GGA-PBEsol run on monoclinic Al3 Ga3 P2 Sb4 [Cm] finished: E_form = -0.18 eV/atom
PET-OMat-S (machine-learned potential) run on orthorhombic Au2 Co1 Ge1 S4 [Pmn21] (remark: not the ground state; doubtful: it relaxed to a cell whose proportions differ from the given one's by over 8%) finished: E_form = -0.12 eV/atom
GGA-PBEsol run on trigonal Au1 Pd1 S4 V2 [P312] finished: E_form = -0.80 eV/atom
AM05 run on rhombohedral Ca1 Se2 Y1 [R-3m] finished: E_form = -1.98 eV/atom
r²SCAN run on monoclinic Hg2 Mg1 Mn3 Te6 [C2] finished: E_form = -0.52 eV/atom
DFT-LDA run on orthorhombic Al3 Co2 Fe7 [Immm], Immm-ordered, unlike-pair fraction 67% (remark: doubtful: it includes the strain energy of another functional's geometry) finished: E_form = -0.19 eV/atom
rev-vdW-DF2 run on TaWNb2Si4Sb4 [I4mm] (remark: doubtful: it includes the strain energy of another functional's geometry) finished: E_form = -0.27 eV/atom
vdW-DF run on hexagonal palladium silicide [P63/mmc] (remark: doubtful: it includes the strain energy of another functional's geometry) finished: E_form = -0.30 eV/atom; vs experimental value: Pd2Si (P-62m): formation enthalpy -240 kJ/mol (298 K)
r²SCAN+rVV10 run on Cu2PbSe2Te [Imm2] finished: E_form = -0.20 eV/atom
revTPSS run on CaBiPO6 [P312] (remark: doubtful: it includes the strain energy of another functional's geometry) finished: E_form = -1.79 eV/atom
GGA-PBEsol run on trigonal Nb2 O9 Sr3 Ti1 [P-3m1] finished: E_form = -3.06 eV/atom
r²SCAN run on orthorhombic lead metaantimonate [Pmma] finished: E_form = -1.51 eV/atom
SevenNet-l3i5 (machine-learned potential) run on orthorhombic O6 Sn1 Sr2 Zr1 [Pmm2] finished: E_form = -2.70 eV/atom
r²SCAN run on Cu3PSe4 [Pmn21] finished: E_form = -0.21 eV/atom
r²SCAN run on tetragonal Ge1 S5 Sr4 [I4/m] finished: E_form = -1.96 eV/atom
r²SCAN run on tetragonal Ni3 Os1 Pt4 [I4/mmm] finished: E_form = 0.01 eV/atom
r²SCAN run on Rb3AsS4 [I-43m] finished: E_form = -1.03 eV/atom
GGA-PBEsol run on rhombohedral Cu2 Rh2 Zn1 [R-3m] finished: E_form = 0.00 eV/atom
GGA-PBEsol run on KAuCl4 [P21/c] finished: E_form = -0.98 eV/atom; vs experimental value: formation enthalpy -1.052 eV/atom (isoperibol solution calorimetry)
GGA-PBEsol run on rhombohedral Nb2 Ta1 Ti1 W4 [R-3m] finished: E_form = -0.05 eV/atom
PBE+U run on GdNi3In6 [Pmmn] finished: E_form = -0.26 eV/atom
HSE run on Zn3STe2 [P3m1] (remark: doubtful: it includes the strain energy of another functional's geometry) finished: E_form = -0.65 eV/atom
LAK run on trigonal Cu1 In1 Ni1 Sn2 [P3m1] (remark: doubtful: it includes the strain energy of another functional's geometry) finished: E_form = 0.16 eV/atom
DFT-LDA run on trigonal Cd5 Hg1 S1 Se5 [P3m1] finished: E_form = -0.48 eV/atom